[HSE] monoclinic MgPd2Ag (C2/m): volume = 16 Å³/atom
[PBEsol+U] trigonal ZnCd2Se3 (P3m1), -2% strain applied along the [0001] axis: volume = 26 Å³/atom
[LDA] Zn3Ga2Se6 (R3), +1% uniaxial strain along [0001]: volume = 23 Å³/atom
[r²SCAN] manganese metagermanate ilmenite: volume = 10 Å³/atom; vs experimental value: MnGeO3 (Pbca): volume 12.07 Å³/atom (diffraction)